Simulation summary

Crystal & Space group & System & experiment & Theory & Result \\
\hline
Sr3SiO & Pnma & +1.5% shear strain between [100] and [010] & unstrained Sr3SiO (Pnma): band gap = 0.84 eV (powder, diffuse reflectance) & HSE & calculated smallest direct gap 0.839 eV \\
orthorhombic SnCl3Br & Pmn21 & pressurized to 2 GPa & - & HSE06+D3 & calculated smallest direct gap 4.221 eV; hole mass (harmonic mean over directions) 1.625 m_e \\
GeZrO3 & Pm-3m & - & - & r²SCAN & calculated smallest direct gap 2.100 eV \\
monoclinic C7Cl5N & Pc & - & - & HSE06+D3 & calculated smallest direct gap 4.044 eV \\